{"formula": "wurtzite ZnO", "case": "(10-10)-oriented surface, 11.4 Å slab", "xc": "HSE06@PBE", "computed E_gap [eV]": 2.50, "measured": "bulk ZnO (wurtzite, P63mc): band gap 3.4 eV (300 K)"}
{"formula": "CdZnTeSe", "sg": "R3m", "xc": "DFT-HSE06", "computed E_gap [eV]": 1.09}
{"formula": "WSSe", "sg": "R3m", "xc": "HSE06@PBE", "computed E_gap [eV]": 1.26, "measured": "WSSe (R3m): optical gap 1.77 eV (film, 1 layer, 295 K, micro-photoluminescence peak)"}
{"formula": "SnSSe", "sg": "Pm, #6", "case": "freestanding sheet, 1 ML", "xc": "HSE06@PBE", "computed E_gap [eV]": 1.55, "measured": "SnSSe (alloy, P-3m1): band gap 1.59 eV (nanostructure, diffuse reflectance)"}
{"formula": "ordered W0.75Mo0.25Si2", "sg": "Cmmm, #65", "xc": "DFT-PBE", "computed E_gap [eV]": 0.00}
{"formula": "CuO", "sg": "P42/mmc", "xc": "PW91", "computed E_gap [eV]": 0.00}
{"formula": "PtZnO2", "sg": "P4/nmm, #129", "xc": "LAK", "computed E_gap [eV]": 1.25}
{"formula": "InSbSeTe2", "sg": "R3m", "case": "sheet, 1 layer", "xc": "DFT-HSE06", "computed E_gap [eV]": 0.61}
{"formula": "1T-SnSe2", "sg": "P-3m1, #164", "case": "freestanding sheet, N = 2 layers", "xc": "HSEsol", "computed E_gap [eV]": 1.22, "measured": "bulk SnSe2 (P-3m1): band gap 1.0 eV"}
{"formula": "ordered Cd0.5Zn0.5S", "sg": "P3m1, #156", "case": "(11-20)-oriented surface, 7.9 Å slab", "xc": "HSE06@PBE", "computed E_gap [eV]": 3.21}
{"formula": "PtPdCo2", "sg": "Pmmm, #47", "case": "(1 1 0)-oriented surface, 6.5 Å slab", "xc": "DFT-PBE", "computed E_gap [eV]": 0.00}
{"formula": "TaGe2Sb", "sg": "R3m, #160", "case": "(11-20)-oriented surface, 3.7 Å slab", "xc": "DFT-PBEsol", "computed E_gap [eV]": 0.49}
{"formula": "hcp Au", "case": "(0001)-oriented surface, 12.2 Å slab", "xc": "DFT-PBE", "computed E_gap [eV]": 0.00, "measured": "bulk Au (Fm-3m): band gap 0 eV (a metal, no gap)"}
{"formula": "monoclinic ZrO2", "xc": "HSE06@PBE", "computed E_gap [eV]": 5.58, "measured": "band gap 5.5 eV"}
{"formula": "ordered Si0.25Ge0.75", "sg": "P-4m2, #115", "xc": "DFT-HSE06", "computed E_gap [eV]": 0.90}
{"formula": "PbTe", "sg": "P63/mmc", "case": "(010) surface, 15.5 Å film", "xc": "DFT-r2SCAN", "computed E_gap [eV]": 0.71, "measured": "bulk PbTe (Fm-3m): band gap 0.3 eV (approximate)"}
{"formula": "stannite Cu2CdGeSe4", "sg": "I-42m, #121", "case": "(1 0 0)-oriented surface, 11.5 Å slab", "xc": "DFT-PBE", "computed E_gap [eV]": 0.73, "measured": "bulk Cu2CdGeSe4 (α, stannite type, I-42m): band gap 1.2 eV"}
{"formula": "Ag", "sg": "R-3m, #166", "case": "(0001)-oriented surface, 21.0 Å slab", "xc": "DFT-PBE", "computed E_gap [eV]": 0.00, "measured": "bulk Ag (Fm-3m): band gap 0 eV (a metal, no gap)"}
{"formula": "ordered AlTe0.5Se0.5", "sg": "R3m, #160", "case": "freestanding sheet, 1 ML", "xc": "HSE03", "computed E_gap [eV]": 2.05}
{"formula": "LaSiGeTaO8", "sg": "I-4m2", "xc": "LAK", "computed E_gap [eV]": 3.65}
{"formula": "Al6Ga2P7N", "sg": "Cm", "xc": "HSE06@PBE", "computed E_gap [eV]": 1.30}
{"formula": "BaSe2", "sg": "C2/c, #15", "case": "(0 1 0)-oriented surface, 4.8 Å slab", "xc": "HSE06@PBE", "computed E_gap [eV]": 2.22}
{"formula": "Al2CS", "sg": "R3m, #160", "xc": "PBE0@PBE", "computed E_gap [eV]": 2.45}
{"formula": "MoFeP", "sg": "Pnma, #62", "xc": "DFT-PBEsol", "computed E_gap [eV]": 0.00}